Calculated properties

formula & space group & case & functional & incompressibility [GPa] & measured \\
\hline
MoCu & #123 & - & PBEsol & 223 & - \\
W2S3Te & Imm2 & - & MACE-MPA-0+D3(BJ) (machine-learned potential) & 58 & - \\
Na$_2$SnMoO$_6$ & #148 & - & PET-MAD-S 1.6+D3(BJ) (machine-learned potential) & 154 & - \\
InGa$_2$AlSb$_4$ & #25 & - & PBEsol & 50 & - \\
In$_3$P$_2$Sb & #44 & fixed In$_3$As$_2$Sb cell & MACE-MPA-0 (machine-learned potential) & 36 & - \\
SnBiSbTe4 & R3m & - & LDA & 49 & - \\
Hg2SeTe & P3m1 & on the lattice of Cd2SeTe & SevenNet-0 (machine-learned potential) & 41 & - \\
SnSe & #225 & fixed CdSe cell & PBE & 91 & unstrained SnSe (GeS-type orthorhombic (Phase I), Pnma): bulk modulus 39.8 GPa (powder, 300 K, EOS fit to synchrotron XRD P-V data) \\